Q: What does PW91 give for monoclinic GeHf3O8 (C2)?
A: The computed band gap is 4.76 eV.

Task: estimate the MS2 result for tetragonal NbTiN2 (P4/mmm).
Answer: computed band gap 0.00 eV

Task: estimate the LAK result for MgPb2TeO6 (I4/mmm).
Answer: computed band gap 3.18 eV

Q: What does DFT-r2SCAN give for tetragonal Pb2ZrHfO6 (P4/mmm)?
A: The computed band gap is 2.78 eV.

Q: What does DFT-PBE give for Ag3Cu3Sn2 (Pmm2) (+1.5% biaxial strain in the (100) plane, other dimensions held)?
A: The computed band gap is 0.00 eV.

Q: What does DFT-PBE give for orthorhombic Cd3CTe (Pmmm)?
A: The computed band gap is 0.00 eV.

Q: What does PBE0 give for tetragonal yttrium niobate (P-4m2)?
A: The computed band gap is 3.86 eV.
Experiment gives YNbO4 (C2/c) an optical gap of 4.4 eV (at an unstated temperature, from Tauc plots of transmittance, on a single crystal).

Q: What does HSE06@PBE give for monoclinic K2Pb2Se5 (C2/c)?
A: The computed band gap is 1.54 eV.

Q: What does WC give for Mg2SSe (P3m1)?
A: The computed band gap is 2.61 eV.

Task: estimate the WC result for Cd2Hg2SSeTe2 (Pmm2).
Answer: computed band gap 0.00 eV

Q: What does DFT-PBEsol give for tetragonal CdZnC4N4S4 (I-4) (+2.4% uniaxial strain along [001], other dimensions held)?
A: The computed band gap is 3.58 eV.

Q: What does GW (G0W0@PBE) give for wurtzite tin carbide?
A: The computed band gap is 1.34 eV.